DFT results

When the neutral B vacancy (V_B) (site 1 of 3) in FeAl2B6 (No. 12) (27-atom host supercell, chemical potentials taken from the elemental phases) is calculated with optB88-vdW (remark: doubtful: it includes the strain energy of another functional's geometry), the formation energy is 1.85 eV.

When a (100)-oriented Te8Se surface (No. 5) (thickness t = 14.8 Å) is calculated with GGA-PBEsol, the mean nearest-neighbor separation is 2.786 Å, the geometric slab thickness excluding atomic radii is 13.12 Å and the shortest interatomic distance is 2.585 Å.

We ran GGA-PBE on the (010) surface of alpha-PbO2-type GeO2 (Pbcn) (8.1 Å film) and found that its ionization potential (IP) is 7.73 eV.

We ran LDA on VSe2 (vanadium diselenide) (No. 164) (remark: not the ground state; doubtful: it includes the strain energy of another functional's geometry) and found that its E_f is -0.72 eV per atom.

When a (10-10)-oriented C14 Mg2Y surface (No. 194) (thickness t = 15.6 Å) is calculated with GGA-PBEsol, the surface energy per unit area is 0.95 J m⁻².

We ran GGA-PBE on a (010)-oriented CdZn2SSe2 surface (No. 8) (thickness t = 8.1 Å) and found that its electron affinity is 4.04 eV.

We ran WC on a neutral Si vacancy (next to 2 Co, 2 Ni and 6 Si) in CoNi3Si8 (Cmmm) (24-atom cell) and found that its DOS within ~0.4 eV of E_F is 0.265 states/eV per atom.

When a (100)-oriented TiGeSi surface (No. 43) (thickness t = 3.7 Å) is calculated with GGA-PBEsol, the surface energy per unit area is 1.86 J m⁻².

When Ta2Nb4C3 (No. 164) is calculated with GGA-PBE, the DOS within ~0.4 eV of E_F is 0.419 states/eV per atom.

When a (100)-oriented TaRe surface (No. 65) (thickness t = 7.9 Å) is calculated with LDA, the computed energy gap is 0.00 eV.

We ran GGA-PBEsol on ordered Ga0.75Al0.25N (No. 6) and found that its lattice parameter a is 5.141 Å, its lattice parameter b is 3.164 Å and its cell length c is 5.476 Å.

When a two-dimensional (2D) nanosheet of ZrMoSe2Te2 (No. 8) (thickness 1 layer) is calculated with LDA, the vacuum work function is 4.99 eV.

We ran LDA on ordered TlGaSe0.25S0.25Te1.5 (No. 38) (remark: doubtful: it includes the strain energy of another functional's geometry) and found that its E_mix (ref. Tl2Ga2SeTe3 and Tl2Ga2STe3, both Cmcm) is 0.207 meV atom⁻¹.

When ordered SnZr0.5Ti0.5O3 (No. 99) is calculated with LDA+U (remark: doubtful: it relaxed to a cell whose proportions differ from the given one's by over 8%), the directionally averaged hole effective mass (harmonic mean) is 0.468 mₑ.

When a (0001) slab of Y2O3 (yttrium oxide) (No. 167) (thickness t = 14.9 Å) is calculated with GGA-PBEsol, the surface energy per unit area is 1.52 J m⁻². In experiments on Y2O3 (cubic, Ia-3), the mean surface energy is 1.66 J/m² (surface enthalpy).

We ran GGA-PBE on a neutral native B interstitial (B_i) in cristobalite-like boron phosphate (supercell size: 30 atoms) and found that its net spin magnetic moment per cell is 1 μB and its max. atomic spin moment m_s is 0.239 μB.

When Heusler Ni2MnSn (Fm-3m) is calculated with PET-OMat-S (machine-learned potential), the E_f is -0.20 eV per atom. Experimentally, it has a formation enthalpy of -118.8 kJ/mol, or -0.3078 eV/atom (298 K, direct reaction calorimetry).

When a two-dimensional (2D) nanosheet of InTeI (No. 14) (2 ML) is calculated with revPBE+D3(BJ), the computed energy gap is 1.33 eV.

We ran SCAN on Ti replacing Ta (Ti_Ta) in AgTaO3 (silver tantalate) (No. 167) (1 in every 8 substituted) (remark: doubtful: it includes the strain energy of another functional's geometry) and found that its ΔE_sub is 1.45 eV.

We ran GGA-PBEsol on NaLiBaCa5N2 (Amm2) and found that its volume per atom is 30.1 Å3/atom.

When a (100)-oriented ScIn2N3 surface (No. 36) (thickness t = 5.3 Å) is calculated with r²SCAN, the mean nearest-neighbor separation is 2.077 Å, the geometric slab thickness excluding atomic radii is 3.459 Å and the shortest interatomic distance is 2.067 Å.

When NaLaHfSnO6 (No. 82) is calculated with SevenNet-0 (machine-learned potential), the volume per atom is 13.4 Å3/atom.

When ordered Ge1.5Si1.5N4 (No. 166) is calculated with PET-OMAD-S (machine-learned potential), the volume per atom is 9.1 Å3/atom.

When Zn substituting for In (next to 1 In and 3 Te) in In2TeSe (R3m) (under -4.5% of biaxial strain in the (0001) plane (on the ordered crystal's own axes), 7.14% Zn) is calculated with PBE+D3(BJ), the computed width of the largest electronic gap close to E_F is 0.661 eV and the computed occupied-unoccupied gap is 0.000 eV.

We ran GGA-PBEsol on a (10-10)-oriented 211 MAX phase vanadium aluminum carbide surface (thickness t = 12.5 Å) and found that its mean nearest-neighbor separation is 2.155 Å, its geometric slab thickness excluding atomic radii is 11.50 Å and its shortest interatomic distance is 1.935 Å.

We ran HSE06@PBE on a (010)-oriented orthorhombic barium fluoride surface (No. 62) (thickness t = 8.2 Å) and found that its computed energy gap is 7.76 eV. In the lab, bulk BaF2 (Fm-3m) shows a band gap of 10.5 eV.

We ran GGA-PBE on BaCuB2O5 (C2) and found that its lattice parameter a is 6.494 Å, its lattice parameter b is 9.254 Å and its cell length c is 4.124 Å. Experiment gives BaCuB2O5 (C2) a = 6.485, b = 9.165, c = 3.971 Å (on the paper's own axes).

We ran r²SCAN on the (100) surface of ZrGeO4 (I-4m2) (7.7 Å film) and found that its electron affinity is 3.78 eV.

When the (110) surface of zinc-blende HgSe (F-43m) (8.7 Å film) is calculated with GGA-PBEsol, the electron affinity is 4.75 eV.

When a (110)-oriented B2 PtAl surface (thickness t = 15.3 Å) is calculated with WC, the computed energy gap is 0.00 eV. Experiment gives bulk PtAl (P213) a band gap of 0 eV (a metal, no gap).

We ran r2SCAN+D3(BJ) on ordered BeZn0.5Cd0.5Se1.5Te0.5 (No. 25) (remark: doubtful) and found that its directionally averaged hole effective mass (harmonic mean) is 0.520 mₑ.

We ran MACE-MPA-0 (machine-learned potential) on HfZrTiGeO8 (No. 82) and found that its C44 is 38.12 GPa, its max. Γ phonon freq. (computed cell) is 731.7 1/cm, its Hill-averaged Poisson ratio is 0.425, its polycrystalline longitudinal sound velocity is 6.029 km s⁻¹, its transverse elastic wave velocity in the polycrystal is 2.175 km s⁻¹ and its Debye temperature (elastic) is 331.8 K.